Calculated properties

crystal	symmetry	case	functional	remark	result	experiment
ordered Mg$_{0.5}$Zn$_{0.5}$Se	P3m1, trigonal	-	mBJ	-	electron band mass 0.23 m0	-
Cd2 Cr1 Fe1 Pt2	R3m	-	DFT (r2SCAN)	not the ground state; doubtful: it includes the strain energy of another functional's geometry	E$_f$ 0.05 eV atom⁻¹	-
niobium(IV) selenide (NbSe$_2$)	-	nanosheet	DFT (r2SCAN)	-	WF 5.03 eV	-
ordered MoSe$_{1.5}$Te$_{0.5}$	P3m1, trigonal	-1.5% uniaxial strain along [0001]	PBE+D3(BJ)	doubtful	static relative permittivity 16.9	-
Ba3Ti3O8	C2/m	-	PET-OMat-S (machine-learned potential)	-	volume 14.4 Å3/atom	-
manganese gallium oxide (MnGa$_2$O$_4$)	Fd-3m, cubic	+1.5% uniaxial strain along [110]	DFT (PBEsol)	-	magnetization M 0.00 Bohr magnetons per atom	-
ordered ZnSe$_{0.2}$Te$_{0.8}$	Imm2, orthorhombic	-	DFT (PBE)	doubtful: it includes the strain energy of another functional's geometry	E$_f$ -0.50 eV atom⁻¹	-
Hf$_2$ZrVN$_4$	Cmmm, orthorhombic	-	PET-OMat-S (machine-learned potential)	without LO-TO splitting	highest phonon wavenumber at q = 0 (without LO–TO splitting) 581 cm-1	-
ordered In$_{0.5}$Sc$_{0.5}$N	Cm, monoclinic	on the lattice of InGaN2	PBEsol0	-	calculated band-gap energy 3.70 eV	-
hafnium dioxide (HfO$_2$)	P6$_4$22, hexagonal	at 2 GPa	DFT (PBE)	-	calculated E$_g$ (direct) 4.788 eV	HfO2 (phase not stated) at ambient pressure: smallest direct gap = 5.9 eV
PdCoNi	I4mm	on the lattice of FeCoNi	DFT (PBEsol)	-	density of electronic states g(E) within roughly 0.2 eV on either side of the Fermi level 1.213 states/eV per atom; mean Fermi velocity ⟨v$_F$⟩ 2.010 10⁵ m/s; spin polarization P close to the Fermi level -72.56 %; largest on-site spin moment 1.806 Bohr magnetons	-
Ba$_2$HfPbO$_6$	P4/mmm, tetragonal	+4.5% uniaxial strain along [100]	SevenNet-l3i5 (machine-learned potential)	-	volume 16.0 Å3/atom	-
CsKSnN$_2$	P-4m2, tetragonal	-	r²SCAN+rVV10	-	density of electronic states g(E) within roughly 0.2 eV on either side of the Fermi level 0.617 states/eV per atom	-
caesium nickel chloride (CsNiCl$_3$)	P6$_3$/mmc, hexagonal	+2.4% uniaxial strain along [0001]	MACE-MPA-0+D3(BJ) (machine-learned potential)	-	volume 27.2 Å3/atom	unstrained CsNiCl3 (P63/mmc): volume = 25.93 Å³/atom (100 K, diffraction)
ordered MoS$_{1.25}$Se$_{0.75}$	Pm, monoclinic	Pm order with 50% unlike pairs	GFN1-xTB (tight binding)	doubtful: it relaxed to a cell whose proportions differ from the given one's by over 8%	volume 18.8 Å3/atom	-
CuNb	Pm-3m, cubic	-	revPBE	-	mean Fermi velocity ⟨v$_F$⟩ 3.877 10⁵ m/s	-